PET-OMAD-S (machine-learned potential) gives an In-on-Zn substitution (InZn) (8-fold site) in Ca-Cu-Zn compound CaCu$_{2}$Zn$_{9}$ (P6/mmm, #191) (on 1 of 27 sublattice sites) a ΔE$_{sub}$ of -0.11 eV.
r2SCAN meta-GGA predicts that barium magnesium germanide (BaMgGe) (Pnma, #62) has a mean atomic volume of 28.4 Å³ per atom. In the lab, BaMgGe (P4/nmm) shows a volume of 28.42 Å³/atom (diffraction).
HISS predicts that niobium molybdenum nitride (Nb$_{2}$MoN$_{3}$) (P$\bar{6}$m2, #187) has a density of states within about 0.4 eV of the Fermi energy of 0.302 states/eV per atom.
r2SCAN+rVV10 predicts that an In-on-Al substitution (InAl) in aluminium nitride (AlN) (P4$_{2}$/mnm, #136) (on 1 of 32 sublattice sites) has a calculated widest DOS gap near the Fermi level E$_{F}$ of 4.140 eV and a calculated E$_{LUMO}$ − E$_{HOMO}$ of 4.140 eV. In the lab, undoped AlN (2H, P63mc) shows a band gap of 6.2 eV (300 K).
HSEsol+SOC gives a Bi-on-As substitution (BiAs) in CdSiPAs (I2$_{1}$2$_{1}$2$_{1}$, #24) (6.25% Bi doping) a calculated widest DOS gap near the Fermi level E$_{F}$ of 1.572 eV and a calculated E$_{LUMO}$ − E$_{HOMO}$ of 1.572 eV.
DFT-LDA predicts that a Heusler TiRu$_{2}$Si(110) slab (18.9 Å thick film) has a density of states within about 0.2 eV of the Fermi energy of 0.257 states/eV per atom.
r2SCAN+SOC gives a Nb$_{4}$B$_{2}$SnS(11$\bar{2}$0) slab (P$\bar{6}$m2, #187) (8.2 Å thick film) a WF of 3.98 eV.
HSEsol predicts that Ga$_{2}$Al$_{2}$N$_{3}$P (Cmm2, #35) has a calculated widest DOS gap near the Fermi level E$_{F}$ of 0.807 eV and a calculated E$_{LUMO}$ − E$_{HOMO}$ of 0.807 eV.